Simulation summary

| Formula | Space group | experimental value | Method | Calculated direct gap Eg^dir [eV] |
|---|---|---|---|---|
| monoclinic Be₂Si₂AsP₃ | C2 | - | DFT (r2SCAN) | 1.42 |
| orthorhombic Cd₂ZnSe₃ | Imm2 | Cd2ZnSe3 (alloy, P63mc): band gap = 1.99 eV (295 K, photoluminescence) | hybrid DFT (HSE06) | 1.67 |